Calculated properties

| Crystal | Symmetry | System | Functional | Remark | Result | observed |
|---|---|---|---|---|---|---|
| Cr3Si-type PtV3 | - | -1% (001) biaxial strain | DFT (LDA) | - | D(E) averaged from about 0.2 eV below to about 0.2 eV above E_F 1.438 states/eV per atom | - |
| tetragonal NS2 | #102 | - | rev-vdW-DF2 | - | average volume per atom 19.5 Å3/atom | - |
| rhombohedral AlSb | #166 | - | TPSS | - | average volume per atom 22.5 Å3/atom | AlSb (F-43m): volume 28.86 Å³/atom (diffraction) |
| trigonal SnVS2Se2 | #164 | in the unit cell of NbSnS2Se2 | rev-vdW-DF2+SOC | - | D(E) averaged from about 0.2 eV below to about 0.2 eV above E_F 0.306 states/eV per atom; highest spin moment of any atom 1.174 Bohr magnetons; maximum on-site orbital magnetic moment (absolute value) 0.013 Bohr magnetons | - |
| HfZr2Si2 | P3m1 | - | r2SCAN+rVV10 | - | calculated band-gap energy 0.00 eV | - |
| tetragonal Pb3GeSe4 | #139 | in the unit cell of Pb3SnSe4 | hybrid DFT (HSE06) | - | calculated lowest direct bandgap 0.663 eV; median optical transition energy 2.765 eV | - |
| monoclinic Sn2Sc2O7 | #12 | - | SevenNet-0 (machine-learned potential) | - | G_H 36.69 GPa; E_VRH 99.11 GPa; ν_VRH 0.351; longitudinal wave velocity of the polycrystalline aggregate 5.990 km s⁻¹; v_t (polycrystal) 2.873 km s⁻¹; θ_D from elastic constants 390.7 K | - |
| tetragonal RhRb5SeO2 | #123 | - | DFT (PBEsol) | - | magnetization M 0.22 μB/atom | - |
| orthorhombic C2N2Te | #64 | under 1.5 GPa | HSE06+D3 | - | a-axis lattice constant 9.057 Å; unit cell dimension b 6.993 Å; length of lattice vector c 12.78 Å; mass density 2.949 g cm⁻³; average nearest-neighbour interatomic distance 1.340 Å; shortest Te–neighbor distance in the first coordination shell 2.080 Å | - |
| rhombohedral RhLa2CaO6 | #148 | -2.25% (0001) biaxial strain | DFT (r2SCAN) | doubtful: the average over energy may be far from the value at the Fermi level itself, and can even change the other way | D(E) averaged from about 0.2 eV below to about 0.2 eV above E_F 0.492 states/eV per atom | - |
| tetragonal Pt2Mo3W3 | #115 | -2.4% (001) biaxial strain | EAM (force field) | - | average volume per atom 16.7 Å3/atom | - |
| SrGaTaO5 | C2/c | - | DFT (r2SCAN) | - | a-axis lattice constant 6.925 Å; unit cell dimension b 9.262 Å; length of lattice vector c 7.496 Å; mass density 6.324 g cm⁻³; average nearest-neighbour interatomic distance 1.956 Å; ∠(a, c) of the conventional cell 114.0 ° | - |
| tetragonal Fe4MoV5 | #123 | - | DFT (PBEsol) | doubtful | length of lattice vector c 14.14 Å | - |
| monoclinic C12H8AgN5O3 | #5 | under 1.5 GPa | DD-r2SCANH | - | calculated band-gap energy 4.81 eV | - |
| FeIr2Zn | R-3m | spins parallel | DFT (r2SCAN) | - | magnetization M 0.91 μB/atom | - |
| trigonal ZrTe2O6 | #164 | - | DD-RSH-CAM | - | calculated lowest direct bandgap 6.035 eV | - |
| α′-InAg3 | #221 | -1.2% uniaxial strain parallel to [110] | DFT (PBEsol) | - | average volume per atom 17.6 Å3/atom | unstrained InAg3 (Pm-3m): volume 17.79 Å³/atom (diffraction) |
| monoclinic AuRbCl4 | #14 | - | DFT (PBEsol) | - | mass density 3.917 g cm⁻³; average nearest-neighbour interatomic distance 2.459 Å; a-axis lattice constant 9.042 Å; unit cell dimension b 6.514 Å; length of lattice vector c 12.24 Å; ∠(a, c) of the conventional cell 93.72 ° | AuRbCl4 (C2/c): density 4.02 g/cm³ (pycnometry) |
| Hf3ZrBi2As2 | P3m1 | - | PET-OMAD-S (machine-learned potential) | - | bulk modulus K 108 GPa | - |
| rhombohedral Pt4GeTe5 | #166 | (11-20) in-plane biaxial strain of +2.4%, no out-of-plane cell relaxation | DFT (r2SCAN) | - | D(E) averaged from about 0.2 eV below to about 0.2 eV above E_F 0.484 states/eV per atom; total energy per atom referenced to zero strain 17.52 meV per atom; avg. in-plane stress (+ = tension) 4.931 GPa | - |
| orthorhombic CTe2 | #60 | -0.8% (001) biaxial strain | rVV10 | doubtful | electron band mass 0.56 m_e | - |
| TmCsTe2 | R-3m | on the lattice of TmTlTe2 | hybrid DFT (HSE06) | - | highest spin moment of any atom 1.983 Bohr magnetons | - |
| orthorhombic Ge3Nb3N4O6 | #38 | - | DFT (r2SCAN) | - | average volume per atom 11.7 Å3/atom | - |
| tetragonal SnCdNaKS4 | #82 | +0.75% shear deformation between [100] and [001] | hybrid DFT (HSE06) | - | average nearest-neighbour interatomic distance 2.562 Å; shortest Na–neighbor distance in the first coordination shell 2.798 Å; maximum first-shell bond length around sodium 2.803 Å | - |
| 3R graphite (C) | - | +0.5% uniaxial strain parallel to [11-20] | rev-vdW-DF2 | - | total energy per atom referenced to zero strain 0.663 meV per atom; uniaxial tensile stress (negative in compression) 5.036 GPa | - |
| tetragonal Hf5S4 | #87 | - | PET-OMat-S (machine-learned potential) | - | G_H 55.05 GPa; E_VRH 140.0 GPa; elastic stiffness coefficient c11 153.3 GPa; elastic stiffness coefficient c12 78.40 GPa; elastic stiffness coefficient c13 66.63 GPa; elastic stiffness coefficient c33 189.7 GPa | - |
| monoclinic PdV5 | #12 | -0.75% (001) biaxial strain | DFT (r2SCAN) | - | average volume per atom 13.3 Å3/atom | - |
| orthorhombic Ni5IrTaTi | #25 | -1% (010) biaxial strain | DFT (r2SCAN) | doubtful: the average over energy may be far from the value at the Fermi level itself, and can even change the other way | D(E) averaged from about 0.2 eV below to about 0.2 eV above E_F 0.300 states/eV per atom | - |
| RhSn4 | P3121 | +1% biaxial strain in the (11-20) plane | DFT (PBEsol) | - | D(E) averaged from about 0.4 eV below to about 0.4 eV above E_F 0.342 states/eV per atom; total energy per atom referenced to zero strain 1.963 meV per atom; avg. in-plane stress (+ = tension) 1.363 GPa | - |
| cubic AlNiPdHf | #216 | - | MACE-MPA-0 (machine-learned potential) | - | G_H 18.66 GPa; E_VRH 53.74 GPa; elastic stiffness coefficient c11 158.4 GPa; elastic stiffness coefficient c12 144.0 GPa; elastic stiffness coefficient c44 34.58 GPa; ν_VRH 0.440 | - |
| TiAu4 | I4/m | - | SevenNet-0 (machine-learned potential) | - | average volume per atom 17.5 Å3/atom | - |
| cubic IrMnMoGe | #216 | +2% uniaxial strain parallel to [001] | DFT (PBEsol) | doubtful | average volume per atom 13.7 Å3/atom | - |